crystal & symmetry & method & result & experimental value \\
\hline
2H-niobium(IV) telluride & - & r2SCAN+rVV10 & volume 27.4 Å³ per atom & NbTe2 (C2/m): volume = 26.20 Å³/atom (diffraction) \\
BiGaRuO$_{6}$ & P4$_{2}$nm & DFT (r2SCAN) & rms displacement along one axis at 0 K (Bi) 0.027 Å; rms displacement along one axis at 0 K (Ga) 0.037 Å; rms displacement along one axis at 0 K (Ru) 0.029 Å; rms displacement along one axis at 0 K (O) 0.055 Å & - \\